We ran HSE on tetragonal HfOTe (space group P4/nmm) and found that its calculated energy band gap is 1.60 eV.
When monoclinic Y₂CoGe₃ (space group Cm) is calculated with LDA, the calculated energy band gap is 0.00 eV.
When trigonal Ge₃SeS₅ (space group P3m1) (with the lattice vectors of Pt₃SeS₅) is calculated with rVV10, the calculated energy band gap is 0.00 eV.
Experimentally, TiN (Fm-3m) has a band gap of 0 eV (rock-salt (B1), a metal, no gap). When delta-TiN is calculated with optPBE-vdW, the calculated energy band gap is 0.00 eV.
When NiAs-type NbS (-1% axial strain in the [1-100] direction) is calculated with mBEEF, the calculated energy band gap is 0.00 eV.
When Cd2Be4SOTe4 (space group C2) is calculated with GGA-PBEsol, the calculated energy band gap is 0.74 eV.
We ran HSE on tetragonal CdTl₂SiSe₄ (space group I-42m) and found that its calculated energy band gap is 1.39 eV.
When tetragonal YAg₂In₄ (space group P4/mmm) is calculated with r²SCAN+rVV10, the calculated energy band gap is 0.00 eV.
In experiments on unstrained NiSi (Pnma), the band gap is 0 eV (a metal, no gap). We ran HSE on MnP-type NiSi (space group Pnma) (ε = +2% along [100], all other strain components zero) and found that its calculated energy band gap is 0.00 eV.
When Na2PbBr4 (space group Cmmm) is calculated with HSE, the calculated energy band gap is 4.11 eV.
We ran HSE on tetragonal InGa₄Sb₅ (space group I-4) and found that its calculated energy band gap is 0.63 eV.
In the lab, unstrained VC0.5 (alloy, orthorhombic, Pbcn) shows a band gap of 0 eV (a metal, no gap). We ran HISS on CV2 (space group P-3m1) (+1.2% uniaxial strain along [11-20]) and found that its calculated energy band gap is 0.00 eV.